monoclinic diiodine pentoxide (I2O5) (P21/c, no. 14)
functional: evGW0
computed E_gap: 4.63 eV

tetragonal lanthanum technetium phosphide LaTc2P2 (I4/mmm, no. 139)
functional: r2SCAN
majority-minus-minority spin polarisation of the current: 0.0 %

orthorhombic lithium dihydrogen phosphate (LiH2PO4) (Fdd2, no. 43)
functional: PBEsol
ρ: 2.38 g cm⁻³
measured: LiH2PO4 (Pna21): density = 2.03 g/cm³

PtSc6Cl10 (P-1), gap: G0W0, wavelength: 589, thickness: 30
functional: G0W0@r2SCAN
one-shot GW gap Eg to which the spectrum is adjusted: 1.43 eV

tetragonal intermetallic Zr3Ru (P4/mmm, no. 123)
functional: anisotropic Eliashberg theory in PBEsol
superconducting critical temperature Tc (anisotropic Migdal–Eliashberg): 1.9 K

RaPd2As2 (P4/mmm)
functional: isotropic Eliashberg theory in PBEsol
Tc (isotropic Migdal–Eliashberg): 0.2 K

monoclinic lithium osmium beryllium silicide LiOs2Be7Si2 (Cm, no. 8)
functional: r2SCAN
net magnetic moment μ: 0.00 μB/atom

triclinic ordered GaI0.5Br0.5 (P-1, no. 2)
functional: G0W0@r2SCAN (with r2SCAN's spin-orbit coupling added)
computed Eg^dir (G0W0+SOC): 1.59 eV
computed difference between the direct and fundamental band gaps (G0W0+SOC): 0.00 eV

trigonal lithium tin iodide Li2SnI6 (P-31m, no. 162)
functional: r2SCAN+rVV10, averaged at 300 K
direction-averaged hole mass: 1.44 m₀

Ba4Bi2O (I4/mmm)
functional: r2SCAN
formation enthalpy: -1.70 eV per atom

orthorhombic lithium silicide LiSi8 (Imm2, no. 44)
functional: r2SCAN
net magnetic moment μ: 0.00 μB/atom

monoclinic lanthanum vanadate (LaVO4) (P21/c, no. 14)
functional: r2SCAN+rVV10
formation enthalpy: -3.32 eV per atom

orthorhombic calcium copper oxide CaCu2O3 (Pmmn, no. 59)
functional: r2SCAN
ħω_p,max − ħω_p,min (r²SCAN): 6.38 eV

tetragonal dimanganese arsenide (Mn2As) (P4/nmm, no. 129)
functional: HSE06
computed E_gap: 0.00 eV

rhombohedral silver aluminium sulfide (AgAlS2) (R-3m, no. 166)
functional: r2SCAN
volume: 19.7 Å3/atom
measured: AgAlS2 (P3m1): volume = 18.14 Å³/atom (diffraction)

rhombohedral europium hafnium zirconium nitride EuHfZr2N4 (R3m, no. 160)
functional: r2SCAN
largest atom-resolved magnetic moment: 6.55 μB
Js: 0.00 T
unsigned degree of spin polarisation at EF: 0.0 %
lowest energy among non-FM spin configurations, referenced to FM: -10 meV per magnetic atom

SrTa2Cl12 (Pa-3)
functional: r2SCAN+rVV10
formation enthalpy: -1.86 eV per atom

orthorhombic RbPH2S4 (Fdd2, no. 43)
functional: r2SCAN+rVV10
ρ: 2.17 g cm⁻³
energy above the convex hull of competing phases: 37 meV/atom
cohesive energy per atom: 3.21 eV per atom

rhombohedral rubidium cadmium fluoride (RbCdF3) (R-3, no. 148)
functional: r2SCAN
ρ: 4.45 g cm⁻³
cohesive energy per atom: 3.55 eV per atom
measured: RbCdF3 (perovskite (cubic), Pm-3m): density = 4.971 g/cm³ (298 K, X-ray)

tetragonal HgZnGeS4 (I-4, no. 82)
functional: r2SCAN with independent particles and HSE06's gap, where absorption reaches 1 per μm
absorption onset (α = 1 μm⁻¹): 2.83 eV

Hf2N2S (P-3m1)
functional: r2SCAN+rVV10
static relative permittivity: 22.0

orthorhombic RhAsO (Pca21, no. 29)
functional: r2SCAN+rVV10
formation enthalpy: -0.98 eV per atom

trigonal rubidium indium tungsten oxide RbInW2O8 (P-3m1, no. 164)
functional: HSE06
net magnetic moment μ: 0.00 μB/atom

monoclinic sodium titanium oxide Na2TiO3 (C2/c, no. 15)
functional: HSE06
formation enthalpy: -2.50 eV per atom
measured: Na2TiO3 (phase not stated): formation enthalpy = -1591.2 kJ/mol (298 K)